First-principles data

1. monazite NdPO<sub>4</sub>: SCAN lattice constant a 6.393 Å, lattice constant b 6.966 Å, lattice constant c 8.131 Å, cell angle β 126.24 degrees [experiment: b = 6.95 Å (diffraction, on the paper's own axes)]
2. NaCl-type YbS: optB88-vdW (remark: without LO-TO splitting) highest zone-center phonon 222 cm-1 [experiment: zone-centre TO phonon = 203 cm⁻¹ (77 K, IR)]
3. chalcopyrite CdSiAs<sub>2</sub>: AM05 volume 24 Å³/atom
4. cubic perovskite KMgF<sub>3</sub>: r²SCAN+D3 (remark: the highest of several) LO phonon at Γ 579 cm⁻¹